DFT results

Within HSE12s, CuCaAs in P63/mmc (remark: doubtful) is found to have a calculated smallest direct gap of 1.391 eV.
Ga5InAs6 in P31m (uniaxial strain ∥ [11-20]: -1.5%) was studied in r²SCAN+rVV10, where its calculated smallest direct gap equals 0.601 eV.
Within hybrid DFT (HSE06), GaInCu2O4 in P2/m is found to have a calculated smallest direct gap of 2.088 eV.
Within hybrid DFT (HSE06), IrNbHf2O8 in Cmm2 is found to have a calculated smallest direct gap of 2.151 eV.
Within hybrid DFT (HSE06), ZnHgCd2Te4 in P3m1 ([0001]–[11-20] shear strain: +4.5%) is found to have a calculated smallest direct gap of 0.957 eV, a strain-induced change in total energy of 2.947 meV/atom and a shear stress of 0.620 GPa.
Within DFT-PBEsol, Tl2RbKO2 in Cm is found to have a calculated smallest direct gap of 1.665 eV.
In2Ga3AlAs6 in P-4m2 was studied in DD-RSH-CAM, where its calculated smallest direct gap equals 1.046 eV.
Within hybrid DFT (HSE06), Zr2Hg3Cs2S8 in P-1 is found to have a calculated smallest direct gap of 3.101 eV.
Within hybrid DFT (HSE06), pyrite-type SiN2 (uniaxial strain ∥ [111]: +2%) is found to have a calculated smallest direct gap of 7.101 eV.
AuAg2K3Cl6 in C2/m was studied in hybrid DFT (HSE06), where its calculated smallest direct gap equals 4.896 eV.
Within hybrid DFT (HSE06), SrBaS2O8 in R-3 is found to have a calculated smallest direct gap of 7.792 eV.
Within LC-ωPBE, Ba4P2IBr in P2/m is found to have a calculated smallest direct gap of 6.417 eV.
Within hybrid DFT (HSE06), CuLi5O4 in C2/m (-1.5% biaxial strain in (100), no Poisson relaxation) is found to have a calculated smallest direct gap of 3.229 eV, a strain-induced change in total energy of 2.904 meV/atom and a mean biaxial stress (tension positive) of -3.428 GPa.
As measured, AlN (F-43m) has a smallest direct gap of 5.93 eV (film, spectroscopic ellipsometry). Within DD-RSH-CAM, AlN in R3m (remark: doubtful: the k-mesh, or the interpolation on it, may be too coarse) is found to have a calculated smallest direct gap of 6.527 eV.
As measured, unstrained GeO2 (rutile, P42/mnm) has an optical gap of 5.35 eV (direct-allowed transition). rutile GeO2 in P42/mnm ((110) plane strained biaxially by -0.75%) was studied in OFR2, where its calculated smallest direct gap equals 1.842 eV.
GaCl in Cmcm (uniaxial strain ∥ [001]: +0.8%) was studied in B1WC, where its calculated smallest direct gap equals 1.121 eV.
Within hybrid DFT (HSE06), Zr2La2O7 in C2/m (at the lattice parameters of Y2Zr2O7) is found to have a calculated smallest direct gap of 5.539 eV.
TiAg4Te4 in I-42m ((110) plane strained biaxially by -4.5%) was studied in DFT (r2SCAN), where its calculated smallest direct gap equals 1.335 eV.
ScNaS2 in R-3m was studied in evGW0@r²SCAN, where its calculated smallest direct gap equals 4.871 eV.
When GeI2 (P-3m1) is measured, the band gap is 2.59 eV (optical measurement). Within GW (G0W0@PBE), GeI2 in R-3m is found to have a calculated smallest direct gap of 2.792 eV.
ThLiNSe in R-3m was studied in DFT-PBEsol, where its calculated smallest direct gap equals 1.913 eV.
Mo2ZrO8 in P-3m1 was studied in SCAN0, where its calculated smallest direct gap equals 5.746 eV.
CsCaP in P4/nmm (+1% biaxial strain in the (001) plane) was studied in BEEF-vdW, where its calculated smallest direct gap equals 1.932 eV.
Within PBEsol0, Sr2HfSnO6 in C2/m is found to have a calculated smallest direct gap of 6.593 eV.
Within SCAN0, InSc2YN4 in Pmm2 ((010) plane strained biaxially by +1%) is found to have a calculated smallest direct gap of 2.793 eV.
As measured, HfO2 (monoclinic, P21/c) has a smallest direct gap of 5.61 eV (powder, 300 K, diffuse reflectance). Within WC, cotunnite HfO2 is found to have a calculated smallest direct gap of 3.358 eV.
cubic Rb2GeF6 in Fm-3m was studied in DFT (r2SCAN), where its calculated smallest direct gap equals 7.227 eV.
In experiments on Ag2S (low-temperature monoclinic, P21/c), the band gap is 1.0 eV (298 K). Ag2S in Cmcm was studied in DFT-PBEsol, where its calculated smallest direct gap equals 0.972 eV.
Within hybrid DFT (HSE06), CaSb2SnO6 in R3 (+0.75% shear strain between [1-100] and [0001]) is found to have a calculated smallest direct gap of 4.382 eV.
Within DFT (LDA), Sc3Na2RbS6 in Cm (at the lattice parameters of RbNa2Sc3Se6) (remark: doubtful: a control may not isolate what it is meant to, or may not be quite as described) is found to have a calculated smallest direct gap of 2.123 eV.
In2AlPSb2 in Cm (at 4 GPa) was studied in hybrid DFT (HSE06), where its calculated smallest direct gap equals 1.270 eV.
Within DD-r²SCANH, AlGa3P2As2 in Pmm2 is found to have a calculated smallest direct gap of 2.254 eV.